DFT results

formula; symmetry; case; measured; functional; remark; result
Si3GeSn2; Imm2; -1.5% axial strain in the [010] direction; -; DFT (PBE); -; "electronic density of states near the Fermi level (within about 0.2 eV) 0.073 states/eV per atom; strain energy per atom 1.611 meV per atom; σ_uniaxial (tensile > 0) -1.435 GPa"
ReW3S6Se2; P3m1; -; -; PBE+D3(BJ); -; volume per atom 18.0 Å^3/atom
CoMgO2; Pmn21; +2% biaxial strain parallel to (010), zero out-of-plane strain; -; DFT (PBEsol); doubtful; strain energy per atom 7.608 meV per atom
AlHf4GeC2; P-6m2; -; -; PET-OMat-S (machine-learned potential); -; volume per atom 16.4 Å^3/atom
4H-SnSe2; P63mc; -; SnSe2 (P-3m1): band gap = 1.31 eV (indirect absorption edge at 5-300 K); HSE06@PBE; -; calculated electronic band gap 1.06 eV
Ca4SbBiO; I4mm; -; -; DFT (r2SCAN); -; volume per atom 26.1 Å^3/atom
Al8MoTi3; Imm2; +3% biaxial strain parallel to (001), zero out-of-plane strain; -; DFT (r2SCAN); -; calculated electronic band gap 0.00 eV
Al4YBN6; P3m1; -; -; SevenNet-0 (machine-learned potential); without LO-TO splitting; ω_max(Γ) 1153 cm-1
antiperovskite InSc3B; Pm-3m; at 3 GPa; InSc3B (Pm-3m) at ambient pressure: volume = 18.96 Å³/atom (diffraction); LAK; -; volume per atom 20.5 Å^3/atom
RuTiNb2O8; P2/m; -; -; SevenNet-l3i5 (machine-learned potential); -; "Voigt–Reuss–Hill shear modulus 64.24 GPa; isotropic Young's modulus in the Voigt–Reuss–Hill (VRH) scheme 175.3 GPa"
2H-SiGe; -; -; -; DFT (r2SCAN); -; "v_L (polycrystal) 6.606 km s⁻¹; aggregate shear-wave velocity V_S 4.025 km s⁻¹; Debye temperature derived from elastic moduli 476.8 K"
AlCo2La2As; P4mm; (001) biaxial strain, ε = +0.5%; -; DFT (PBE); -; perpendicular strain ε_⊥ along the (001) normal -0.556 %
MnRhNiSn; F-43m; +1% biaxial strain in the (111) plane; -; DFT (PBEsol); -; volume per atom 14.4 Å^3/atom
SnMnLa2O6; C2/m; -2% axial strain in the [100] direction; -; DFT (PBEsol); -; "largest on-site spin moment 3.973 μ_B; strain energy per atom 2.409 meV per atom; σ_uniaxial (tensile > 0) -2.817 GPa"
manganese(II) selenide; R-3m; (0001) biaxial strain, ε = +2%; -; PBEsol+U; -; largest on-site spin moment 4.502 μ_B
cubic perovskite potassium tin iodide; -; at 4 GPa; -; DFT (LDA); -; volume per atom 38.6 Å^3/atom
ZnSnSe2; P3m1; -; -; PET-OMat-S (machine-learned potential); -; "elastic constant C11 56.15 GPa; elastic constant C12 23.01 GPa; elastic constant C13 11.81 GPa; elastic constant C33 21.91 GPa; elastic constant C44 -19.37 GPa"
Sn2CGe; P63mc; +2% biaxial strain parallel to (0001), zero out-of-plane strain; -; DFT (LDA); -; "electronic density of states near the Fermi level (within about 0.2 eV) 0.127 states/eV per atom; strain energy per atom 9.017 meV per atom; average in-plane stress (σ_xx + σ_yy)/2 (tensile > 0) 3.360 GPa"
Ta3Mo5; Pmmm; -; -; DFT (LDA); -; electronic density of states near the Fermi level (within about 0.2 eV) 0.553 states/eV per atom
Ta2O5; Cmmm; +1.6% uniaxial strain along [100], other dimensions held; -; DFT (r2SCAN); -; "mean distance to the closest neighbouring atom 1.948 Å; distance from oxygen to the closest atom in its first coordination shell 1.912 Å; distance from O to its farthest first-shell neighbor 2.207 Å"
W2MoReSe8; Pm; +2.4% uniaxial strain along [100], other dimensions held; -; PBE+D3(BJ); -; "mean distance to the closest neighbouring atom 2.537 Å; distance from molybdenum to the closest atom in its first coordination shell 2.493 Å; distance from Mo to its farthest first-shell neighbor 2.862 Å"
CdSrO2; R-3m; -; -; SevenNet-l3i5 (machine-learned potential); -; K_0 93 GPa
V2S3Te; P3m1; -; -; PBE+D3(BJ); -; "density 4.974 g/cm³; mean distance to the closest neighbouring atom 2.400 Å; a 3.229 Å; c 12.04 Å; ⟨d⟩ from the V site to its 6 NNs 2.433 Å"
Ni3PtSi4; Pm; -; -; DFT (PBE); -; "distance from nickel to the closest atom in its first coordination shell 2.263 Å; distance from Ni to its farthest first-shell neighbor 2.797 Å"